According to PBE, Pb2HgSTe2 (space group P3m1) has an energy of formation of -0.23 eV/atom. At the r²SCAN level, GeSnSTe (space group P4/mmm) shows a density of 5.519 g/cm³, a mean distance to the nearest neighbour of 2.925 Å, a lattice constant a of 4.249 Å, a lattice constant c of 5.849 Å and a mean distance from the Ge site to its 6 nearest neighbours of 2.978 Å. At the LDA level, zinc-blende InN (+2% uniaxial strain along [111], other dimensions held) shows an energy relative to the unstrained cell of 4.818 meV/atom and a uniaxial stress, positive in tension of 4.989 GPa. At the PBEsol level, Zn₃S₂Se (space group P2/m) shows an energy of formation of -0.50 eV/atom. According to PBEsol, TaTi₃Si₄ (space group Pmmm) has a volume of 14.5 Å³/atom. According to LAK, ScYN2 (space group P4/mmm) (remark: doubtful) has a mean electron mass of 0.25 m_e. In experiments on Ti (P63/mmc), the plasma energy is 2.52 eV (Drude fit by eye to infrared optical constants). At the TPSS level, α-Ti (space group P6₃/mmc) shows a density of states within about 0.2 eV of the Fermi level of 1.034 states/eV per atom, a mean Fermi velocity of 2.822 10⁵ m/s, a Drude plasma energy (mean over directions) of 3.940 eV, a Drude plasma energy (in the basal plane) of 3.865 eV, a Drude plasma energy (along c) of 4.085 eV and a resistivity times mean free path, ρλ (mean over directions) of 11.46 10⁻¹⁶ Ω m². In the lab, SnF2 (P212121) shows a = 4.989, b = 5.139, c = 8.478 Å (powder, diffraction, on the paper's own axes). In the lab, SnF2 (monoclinic, C2/c) shows a density of 4.875 g/cm³ (single crystal, 293 K, X-ray). According to PBEsol, β-SnF₂ has a lattice constant a of 5.032 Å, a lattice constant b of 5.066 Å, a lattice constant c of 8.248 Å, a density of 4.950 g/cm³ and a mean distance to the nearest neighbour of 2.107 Å. At the PBEsol level, Ba₃Hf₃Al₂As₂ (space group P-4m2) (remark: doubtful: it includes the strain energy of another functional's geometry) shows an energy of formation of 0.13 eV/atom. At the PW91 level, KLiTe₂ (space group P6₃/mmc) (at 3 GPa) shows a volume of 31.5 Å³/atom. According to PBE+D3(BJ), Si₅C₃ (space group P-43m) (at 2 GPa) has a volume of 12.3 Å³/atom. At the SevenNet-l3i5 (machine-learned potential) level, Li₂Zn₂GaSb (space group Pm) (-3.6% biaxial strain in the (001) plane) shows a volume of 18.1 Å³/atom. At the SCAN level, KAs₄O₆I (space group P6/mmm) (+1% biaxial strain in the (0001) plane) shows a calculated band gap of 2.54 eV. At the PBE level, B2 CoSi (+3.6% biaxial strain in the (111) plane, other dimensions held) shows a calculated band gap of 0.00 eV. According to SevenNet-l3i5 (machine-learned potential), HfZrGe₂O₈ (space group Cm) (remark: without LO-TO splitting) has a top optical phonon of 840 cm-1. At the GFN1-xTB (tight binding) level, Ge₂Si₃ (space group Cm) (at 1 GPa) shows a hole mass (harmonic mean over directions) of 0.213 m_e. At the PBEsol level, LiCu₂ (space group P-3m1) shows an energy of formation of 0.01 eV/atom. According to revPBE, Ta4Ge3 (space group C2/m) has a volume of 18.2 Å³/atom. At the PBEsol level, Cu₃Mn (space group Pmmm) shows a longest distance from Mn to its first shell of neighbours of 2.575 Å. According to r²SCAN, SnSi₇ (space group P-43m) has a shear modulus (Hill average) of 60.19 GPa, a Young's modulus (Hill average) of 146.8 GPa, an elastic constant C11 of 148.7 GPa, an elastic constant C12 of 56.36 GPa and an elastic constant C44 of 71.90 GPa. According to GLLB-SC, spinel Sn₃N₄ (space group Fd-3m) (at 9 GPa) (remark: doubtful) has a hole mass (harmonic mean over directions) of 1.254 m_e. According to MACE-MPA-0 (machine-learned potential), Mg₅MnSe₂Te₄ (space group Cm) has a volume of 31.7 Å³/atom. At the PBE level, AlBNP (space group P3m1) shows a lowest optical phonon at the zone centre (negative if imaginary) of 184.1 cm⁻¹. According to PBE, Hg₃Zn₂Se₂Te₃ (space group R3m) (-1.2% uniaxial strain along [11-20]) has a volume of 31.2 Å³/atom. At the PBEsol level, half-Heusler LiZnP (+1% uniaxial strain along [001]) (remark: doubtful) shows a uniaxial stress, positive in tension of 1.166 GPa. At the PBEsol level, Mn2PtNi5 (space group P4/mmm) shows a density of states within about 0.2 eV of the Fermi level of 1.008 states/eV per atom, a spin polarisation near the Fermi level of 10.29 % and a largest spin moment on one atom of 3.127 μB. At the r²SCAN level, Cu4SnP10 (space group R3m) (remark: doubtful: it includes the strain energy of another functional's geometry) shows an energy of formation of -0.18 eV/atom. At the PBEsol level, HfTiMoN₃ (space group P3m1) shows a lattice constant a of 3.062 Å, a lattice constant c of 7.517 Å, a density of 9.912 g/cm³, a mean distance to the nearest neighbour of 2.152 Å, a shortest distance from Hf to its first shell of neighbours of 2.189 Å and a longest distance from Hf to its first shell of neighbours of 2.202 Å. At the PBEsol level, ZrTi₃O₈ (space group C222) (+3% uniaxial strain along [001]) shows an energy relative to the unstrained cell of 4.966 meV/atom and a uniaxial stress, positive in tension of 4.564 GPa. According to r²SCAN, HfZrW₂P₄ (space group Pmm2) (-2.25% biaxial strain in the (010) plane, other dimensions held) has a mean in-plane stress, positive in tension of -11.12 GPa. At the PBE0@PBE level, GaAlN₂ (space group R-3m) (+2% biaxial strain in the (0001) plane) shows a calculated band gap of 3.95 eV. According to PET-OMAD-S (machine-learned potential), Na₄Sb₃Br₃ (space group Cm) has an energy of formation of -0.80 eV/atom.